Calculated properties

titanium oxyfluoride (P4/mmm), at 3 GPa
functional: PET-OMAD-S (machine-learned potential)
atomic volume: 13.6 Å^3/atom

Ge13Si (R3m), (10-10) plane strained biaxially by +1.5%
functional: r²SCAN
atomic volume: 23.1 Å^3/atom

Ta2Nb3As5 (C2/m), at 9 GPa
functional: r²SCAN
atomic volume: 17.6 Å^3/atom

2H-AuAlO2 (P63/mmc)
functional: PET-OMAD-S (machine-learned potential)
atomic volume: 11.1 Å^3/atom

NaCl-type manganese telluride
functional: GGA-PBEsol
remark: not the ground state
atomic volume: 22.0 Å^3/atom
lab value: volume 26.73 Å³/atom (diffraction)

BaSr2Ti3O9 (P-3m1), (0001) plane strained biaxially by -1%
functional: rigid-ion Morse (force field)
atomic volume: 12.1 Å^3/atom

Fe2Co3Ni3 (Pmmm)
functional: GGA-PBEsol
atomic volume: 10.6 Å^3/atom

K2TaNbO6 (R3m)
functional: GGA-PBEsol
atomic volume: 12.7 Å^3/atom